When Sb2F7 (space group P21/m) is calculated with DFT (r2SCAN), the volume is 15.5 Å³/atom.
When HgCd2O3 (space group R-3m) is calculated with r2SCANh, the volume is 15.0 Å³/atom.
When BiCd3O6 (space group R-3) is calculated with DFT (r2SCAN), the volume is 14.3 Å³/atom.
We ran DFT (r2SCAN) on Ti4NiBi2 (space group I4/mcm) and found that its volume is 19.4 Å³/atom.
We ran r2SCAN+rVV10 on lanthanum dititanate pyrochlore and found that its volume is 12.8 Å³/atom. As measured, La2Ti2O7 (P21) has a volume of 12.65 Å³/atom (diffraction).
We ran r2SCAN+rVV10 on InAl2N3 (space group Cmc21) and found that its volume is 11.8 Å³/atom.
When Ni27Si36N (space group Cm) (spin-restricted) is calculated with DFT (r2SCAN), the volume is 12.6 Å³/atom.
We ran r2SCAN+rVV10 on calcium lanthanum sulphide (space group I-42d) and found that its volume is 23.2 Å³/atom.
We ran DFT (r2SCAN) on orthorhombic Ag3Sn and found that its volume is 18.8 Å³/atom. Experimentally, it has a volume of 18.49 Å³/atom (diffraction).
We ran hybrid DFT (HSE06) on Ag2BeGeS4 (space group I-4) and found that its volume is 19.9 Å³/atom.
When Ba2SiTe2S2 (space group P-1) is calculated with r2SCAN+rVV10, the volume is 32.4 Å³/atom.
We ran r2SCAN+U on manganese(II) molybdate (space group P-1) and found that its volume is 14.3 Å³/atom. Measurements on MnMoO4 (C2/m) find a volume of 14.23 Å³/atom (diffraction).
We ran hybrid DFT (HSE06) on Zn2Ge3O8 (space group P4332) and found that its volume is 10.7 Å³/atom. As measured, Zn2Ge3O8 (P4332) has a volume of 10.65 Å³/atom (diffraction).
We ran hybrid DFT (HSE06) on Ge3Si13 (space group P1) and found that its volume is 20.6 Å³/atom.
We ran DFT (r2SCAN) on ZnGaPS (space group R3m) and found that its volume is 20.0 Å³/atom.
When calcium metagermanate (space group Cmcm) is calculated with r2SCAN+rVV10, the volume is 10.3 Å³/atom. Experimentally, CaGeO3 (Pnma) has a volume of 10.32 Å³/atom (diffraction).
When GeTe3 (space group Pmm2) is calculated with r2SCAN+rVV10, the volume is 30.1 Å³/atom.
When kesterite Na2ZnSnS4 is calculated with PBE0, the volume is 24.9 Å³/atom.
When ZnTeF6 (space group R-3) is calculated with r2SCAN+rVV10, the volume is 13.6 Å³/atom.
We ran r2SCAN+rVV10 on Bi3SnS6 (space group Cmc21) and found that its volume is 25.2 Å³/atom.
We ran DFT (r2SCAN) on BaLu2O4 (space group Pnma) and found that its volume is 14.8 Å³/atom.
We ran DFT (r2SCAN) on PdZr15O32 (space group P1) and found that its volume is 11.4 Å³/atom.
We ran r2SCAN+rVV10 on Gd2WO6 (space group P212121) and found that its volume is 13.3 Å³/atom.
We ran DFT (r2SCAN) on Pt9Cu3B5 (space group P-62m) and found that its volume is 12.3 Å³/atom.